Simulation summary

ZnSiN2 [R3m] by HSE03 -> calculated VBM–CBM gap 1.71 eV
WMoSe$_4$ [C2/m], ultrathin sheet, 2L by HSEsol -> calculated VBM–CBM gap 1.79 eV [measured: Mo0.5W0.5Se2 (monolayer, P63/mmc): optical gap = 1.65 eV (monolayer, 12 K, photoluminescence)]
Hf$_2$SnS$_3$Se$_3$ [Cm], ultrathin sheet, 2L by DFT (PBE) -> calculated VBM–CBM gap 0.39 eV
GeSiC (11$\bar{2}$0) [P3m1], film thickness 8.2 Å by DFT (PBEsol) -> calculated VBM–CBM gap 0.00 eV
Zn$_3$CdO$_4$ [Pm$\bar{3}$m] by DFT (PBE) -> calculated VBM–CBM gap 0.00 eV [measured: Zn3CdO4 (alloy, P63mc): band gap = 2.46 eV (film, near-band-edge luminescence)]
GaAl4As5 [Imm2] by DFT (PBE) -> calculated VBM–CBM gap 1.54 eV
brannerite-type ThTi$_2$O$_6$ (010), film thickness 7.6 Å by HSE06 hybrid DFT -> calculated VBM–CBM gap 4.75 eV
MgO [Fm-3m], (110) surface, 15.0 Å film by PBE0@PBE -> calculated VBM–CBM gap 4.40 eV [measured: bulk MgO (rock-salt, Fm-3m): band gap = 7.8 eV (approximate)]
VTaO$_4$ (100) [Cmmm], film thickness 13.2 Å by r2SCAN meta-GGA -> calculated VBM–CBM gap 0.00 eV
rock-salt CaO [Fm-3m], (110) surface, 6.8 Å film by PBE0@PBE -> calculated VBM–CBM gap 4.38 eV [measured: bulk CaO (Fm-3m): band gap = 7.0 eV]
AgHF$_2$ [R$\bar{3}$m] by HSE06 hybrid DFT -> calculated VBM–CBM gap 3.71 eV
Cd3SSeTe [Imm2], (010) surface, 8.8 Å film by HSE06@PBE -> calculated VBM–CBM gap 1.85 eV
PbO-type FeTe, ultrathin sheet, 2L by rev-vdW-DF2 -> calculated VBM–CBM gap 0.00 eV
Y$_4$P$_3$S [Pm$\bar{3}$m] by DFT-LDA -> calculated VBM–CBM gap 0.00 eV
CsCl-type BeCo by PW91 -> calculated VBM–CBM gap 0.00 eV
RbLiS [P4/nmm] by HSE06@PBE -> calculated VBM–CBM gap 3.99 eV
rocksalt CaS (001), film thickness 11.3 Å by GLLB-SC -> calculated VBM–CBM gap 4.80 eV [measured: bulk CaS (Fm-3m): band gap = 4.41 eV]
vacancy-ordered double perovskite Cs$_2$PtBr$_6$ (110), film thickness 11.3 Å by HSE06@PBE -> calculated VBM–CBM gap 2.39 eV [measured: bulk Cs2PtBr6 (Fm-3m): optical gap = 1.88 eV (powder)]
GeCSi$_6$ [R3] by r2SCAN meta-GGA -> calculated VBM–CBM gap 0.00 eV
Ga$_3$AlP$_3$As (010) [Cm], film thickness 7.9 Å by HSE06@PBE -> calculated VBM–CBM gap 1.96 eV
IrSbS (100) [Pmn2$_1$], film thickness 3.8 Å by HSE06 hybrid DFT -> calculated VBM–CBM gap 0.65 eV
T′-La$_2$CuO$_4$ (100) [I4/mmm], film thickness 9.9 Å by r2SCAN meta-GGA -> calculated VBM–CBM gap 0.00 eV
CsTlClI (110) [P4mm], film thickness 10.5 Å by DFT (PBEsol) -> calculated VBM–CBM gap 2.96 eV
MgSiAs2 [Pna21], (010) surface, 12.6 Å film by HSE06@PBE (remark: doubtful: the step to a band edge, which was taken from another method's bands, may not hold here) -> calculated VBM–CBM gap 1.98 eV [measured: bulk MgSiAs2 (I-42d): optical gap = 1.83 eV (at an unstated temperature)]
hexagonal CdTe (11$\bar{2}$0), film thickness 13.8 Å by SCAN -> calculated VBM–CBM gap 1.69 eV [measured: CdTe (P63mc): band gap = 1.47 eV (film, UV-Vis absorption)]
HfTi$_3$ (100) [Imm2], film thickness 9.0 Å by DFT (PBE) -> calculated VBM–CBM gap 0.00 eV
TlAlPAs [P3m1], (11-20) surface, 10.3 Å film by HSE06 hybrid DFT -> calculated VBM–CBM gap 1.16 eV
Ta$_2$BP (11$\bar{2}$0) [R$\bar{3}$m], film thickness 8.3 Å by r2SCAN+rVV10 -> calculated VBM–CBM gap 0.00 eV
Zn3S2Se [P3m1], (11-20) surface, 3.9 Å film by DFT (PBEsol) -> calculated VBM–CBM gap 2.70 eV
WTeMoO$_9$ [P3m1] by r2SCAN meta-GGA -> calculated VBM–CBM gap 1.60 eV
Zr$_3$Ru$_3$VSi$_2$ [P$\bar{6}$2m] by DFT (PBE) -> calculated VBM–CBM gap 0.00 eV
MgScB$_4$ [Immm] by optB88-vdW -> calculated VBM–CBM gap 0.00 eV